Computed values

rev-vdW-DF2 run on C₈H₂₂N₂O₂₀ (P1̄), P = 1.5 GPa (remark: doubtful: the cell's symmetry or starting geometry may have kept it from a lower structure) finished: theoretical electronic band gap = 3.2 eV [experiment: C8H22N2O20 (P-1) at ambient pressure: optical gap 4.01 eV]
DFT (PBEsol) run on Rb₂Ag₂HfO₄ (C222) finished: lowest q = 0 optical phonon frequency ν_opt (minus sign if imaginary) = -35.20 cm^-1
SCAN0 run on MgGa₂Se₃Te (C2) (remark: doubtful: it includes the strain energy of another functional's geometry) finished: E − E(P1 order, 50% unlike pairs) = 8.045 meV per atom
HSE12s run on Ti (P6/mmm) (remark: doubtful: the average over energy may be far from the value at the Fermi level itself, and can even change the other way) finished: DOS within ~0.2 eV of EF = 0.491 states/eV per atom
HSE06+D3 run on C6F4I2 (P21/c) finished: V/N = 19 Å³ per atom [experiment: volume 17.39 Å³/atom (180 K, diffraction)]
DFT (r2SCAN) run on AgLiCdSiS₄ (I4̄) finished: conduction-band effective mass = 0.28 mₑ
DFT (r2SCAN) run on AgCu2GaSe4 (I-42m) finished: DOS within ~0.2 eV of EF = 0.666 states/eV per atom
DFT (PBEsol) run on In₇NAs₆ (R3m), +1.6% (0001) biaxial strain finished: E(ε) − E(0) = 4.548 meV per atom, average in-plane stress (tensile positive) = 1.758 GPa
DFT (r2SCAN) run on ordered Mg₀.₅Cd₀.₅Te (P3̄m1) finished: lattice constant a = 4.262 Å, c-axis lattice parameter = 20.93 Å, theoretical density = 5.931 g/cc, ⟨dNN⟩ = 3.009 Å
PET-MAD-S 1.6+D3(BJ) (machine-learned potential) run on Na₄ZnBi₂ (R3̄m) finished: second-order elastic constant C11 = 33.93 GPa, second-order elastic constant C12 = 8.11 GPa, second-order elastic constant C13 = 5.40 GPa, second-order elastic constant C33 = 45.93 GPa, second-order elastic constant C44 = -2.09 GPa
DFT (PBEsol) run on CrNb₃C₂N₂ (P3m1) finished: DOS within ~0.2 eV of EF = 0.344 states/eV per atom
HSE06+D3(BJ) run on Ti₃VS₃Se₅ (P3m1), +1.5% [11̄00] uniaxial strain finished: theoretical electronic band gap = 0.0 eV
EV93 run on CoTi₃Cu₄ (P4mm) finished: reflectance R at λ = 589 nm = 59.55 %, optical constant n at 589 nm = 2.747, optical extinction coefficient at a wavelength of 589 nm = 3.623, optical constant n at 193 nm = 1.102, optical extinction coefficient at a wavelength of 193 nm = 1.915
B3LYP run on chalcopyrite cadmium germanium arsenide, -1.2% (100) biaxial strain (remark: doubtful: the gap is so narrow that the bands may be crossed or inverted) finished: theoretical electronic band gap = 0.1 eV [experiment: unstrained CdGeAs2 (I-42d): band gap 0.53 eV]
DFT (r2SCAN) run on ordered Zr₀.₈Ti₀.₂N (R3̄m) finished: DOS within ~0.2 eV of EF = 0.356 states/eV per atom
DFT (PBEsol) run on Ca₂MnS₃ (P3̄m1) (remark: not the ground state) finished: second-order elastic constant C33 = 116.0 GPa, second-order elastic constant C44 = 44.13 GPa, maximum local spin moment = 4.288 Bohr magnetons, ν_VRH = 0.264, longitudinal sound speed in the polycrystalline material = 6.225 km s⁻¹, polycrystalline shear wave velocity = 3.527 km s⁻¹